Calculated properties

GaAlO₃ in R32, no. 155, at 5 GPa by PBE (remark: without LO-TO splitting) → highest zone-center phonon 703 cm-1
RuNiSi2 in P21 by vdW-DF-cx (remark: without LO-TO splitting) → highest zone-center phonon 440 cm-1
Th₂Ge in I4/mcm, no. 140 by r2SCAN (remark: without LO-TO splitting) → highest zone-center phonon 169 cm-1
tetragonal PbTiO3 in P4mm by PBE (remark: without LO-TO splitting) → highest zone-center phonon 755 cm-1 [measured: highest zone-centre phonon 626.8 cm⁻¹ (tetragonal perovskite, ceramic, 300 K, unpolarised Raman)]